Simulation summary

Crystal & Space group & System & Functional & Remark & Result & experiment \\
\hline
ScAgSe$_2$ & P$\bar{4}$2$_1$m & - & TM & - & hole effective mass m$_h$* harmonically averaged over directions 0.422 mₑ & - \\
AgTlGeCl$_6$ & P312 & - & HSE & - & C13 9.70 GPa; C33 15.26 GPa; C44 5.48 GPa; isotropic Poisson ratio (VRH) 0.367; v$_L$ (polycrystal) 2.397 km s⁻¹; v$_t$ (polycrystal) 1.098 km s⁻¹ & - \\
CdZn$_4$Se$_5$ & R3m & ε$_{biax}$ = -0.75% in the (0001) plane & Stillinger-Weber (force field) & - & strain energy 1.037 meV/atom; average in-plane stress (tensile positive) -0.926 GPa & - \\
stannite Cu$_2$HgSiTe$_4$ & I$\bar{4}$2m & - & PET-MAD-S 1.6+D3(BJ) (machine-learned potential) & - & softest optical mode frequency at q = 0 (negative if unstable) 39.26 1/cm & - \\
La$_4$Hg$_3$Ga & R$\bar{3}$m & - & r2SCAN+SOC & - & cell volume per atom 29 Å³/atom & - \\
CrPdNi4 & F-43m & - & GGA-PBEsol & not the ground state & net magnetization 0.3 μB per atom & - \\
Hf3TiP4 & P3m1 & at 7.5 GPa & r2SCAN-L & - & density of states N(E) averaged over approximately E$_F$ ± 0.2 eV 0.289 states/eV per atom & - \\
Ga3BP4 & Pmm2 & - & PET-MAD-S 1.6 (machine-learned potential) & - & softest optical mode frequency at q = 0 (negative if unstable) 101.3 1/cm; direction-averaged lattice contribution to the thermal conductivity at room temperature 39.31 W/m-K; κ$_l$,avg (300 K, no isotope scattering) 41.14 W/m-K & - \\
Pb$_2$Cd$_2$SSe$_3$ & Pm & strained +3.6% in shear between [001] and [010] & r²SCAN & - & strain energy 2.254 meV/atom; τ 0.787 GPa & - \\
LaScO$_3$ & R3c & - & GW (G0W0@r2SCAN) & - & computed direct gap E$_g$,dir 6.388 eV & LaScO3 (Pnma): band gap = 6.0 eV (onset of optical conductivity) \\
MgZn$_2$CdS$_2$Se$_2$ & Pm & - & r²SCAN & - & average electronic part of the relative permittivity 5.381; polarization-averaged long-wavelength refractive index 2.320 & - \\
CuAgGeS$_2$Te & Cm & ε$_{biax}$ = +3% in the (010) plane & PET-MAD-S 1.6 (machine-learned potential) & - & cell volume per atom 24 Å³/atom & - \\
Ag$_2$YInI$_6$ & R3 & - & r²SCAN & - & average electronic part of the relative permittivity 5.260; polarization-averaged long-wavelength refractive index 2.293 & - \\
BeZnCd2S2Se2 & Pm & - & PET-OMAD-S (machine-learned potential) & - & isotropic shear modulus μ (Hill approximation) 24.99 GPa; modulus of elasticity (Hill average) 66.30 GPa; largest normal-mode wavenumber at the simulation cell's Brillouin-zone center 541.9 1/cm; energy of mixing ΔE$_{mix}$ (reference states: BeCdSSe and ZnCdSSe, both in space group Pmc21) 8.039 meV/atom; isotropic Poisson ratio (VRH) 0.327; v$_L$ (polycrystal) 4.428 km s⁻¹ & - \\
CdZn2STe2 & I-4m2 & -3% uniaxial strain along [001] & DD-PBE0 & - & computed E$_{gap}$ 1.8 eV & - \\
CeSn$_3$O$_8$ & Pm$\bar{3}$m & - & MACE-MPA-0 (machine-learned potential) & doubtful: the cell is unstable against strain in DFT & incompressibility 170 GPa & - \\
famatinite-type In$_3$GaAs$_4$ & - & - & HSEsol+SOC & - & computed E$_{gap}$ 0.3 eV & In0.75Ga0.25As (alloy, F-43m): band gap = 0.57 eV (12 K, band-to-band photoluminescence peak) \\
La$_3$YSc$_4$S$_{12}$ & Pm & - & GGA-PBEsol & doubtful & effective mass of electrons 0.92 mₑ & - \\
TiIr$_2$Au & P4/mmm & - & r²SCAN & - & cell volume per atom 15 Å³/atom & - \\
VIr & Cmcm & - & r²SCAN & doubtful & resistivity ρ at 300 K 69 μΩ cm & - \\
TiPtAg & P4/nmm & - & HSE & - & softest optical mode frequency at q = 0 (negative if unstable) 75.94 1/cm & - \\
Ta2WVC4 & Pmm2 & - & HISS & - & computed E$_{gap}$ 0.0 eV & - \\
Ta$_2$VC$_2$Si & I4mm & - & r²SCAN & - & softest optical mode frequency at q = 0 (negative if unstable) 85.29 1/cm & - \\
6H-SiC & - & ε$_{biax}$ = +2.4% in the (0001) plane & GFN1-xTB (tight binding) & - & computed E$_{gap}$ 2.2 eV & unstrained SiC (6H, P63mc): band gap = 3.0 eV (300 K, indirect) \\